Calculated properties

* Rh3Zn (space group I4/mmm): r2SCAN theoretical E_gap 0.0 eV
* 1T-PtS2 (space group P-3m1), at 1.5 GPa: M06-SX theoretical E_gap 1.0 eV; vs measured: PtS2 (P-3m1) at ambient pressure: band gap 0.7 eV (powder, quoted from Hulliger)
* CoCs2ClF5 (space group I4mm): PBEsol theoretical E_gap 0.0 eV
* AlW3 (space group Pm-3n): HSE12 theoretical E_gap 0.0 eV
* AuCuF4 (space group C2/m): HSE03 theoretical E_gap 2.2 eV
* MgCd2Hg2Te5 (space group I-4m2): HSE06 theoretical E_gap 1.0 eV
* Sc2ZrZn3 (space group P4/mmm): HSEsol theoretical E_gap 0.0 eV
* anticotunnite lithium oxide: HSE06 theoretical E_gap 7.5 eV; vs measured: Li2O (Fm-3m): band gap 8.0 eV (single crystal)
* SnZnCu4 (space group F-43m): PBEsol theoretical E_gap 0.0 eV
* 1T-titanium diselenide: HSE03 theoretical E_gap 0.0 eV; vs measured: band gap 0.08 eV (1T, normal state (1x1x1), 300 K, ARPES)
* Pb2HgICl3 (space group Cm): HSE06 theoretical E_gap 2.4 eV
* Li2GeSe2Te (space group Imm2), under biaxial strain of +3% in the (001) plane, other dimensions fixed: HISS+SOC theoretical E_gap 1.8 eV
* AgRb5O2Te (space group P4/mmm): DD-PBE0 theoretical E_gap 3.6 eV
* Fe2YS3 (space group P-3m1): LDA (remark: not the ground state) theoretical E_gap 0.0 eV
* Ga2AlP2Sb (space group Cm): LAK theoretical E_gap 1.3 eV
* scandium(III) selenide (Sc2Se3) (space group R-3): LDA theoretical E_gap 0.8 eV; vs measured: Sc2Se3 (Fddd): band gap 2.13 eV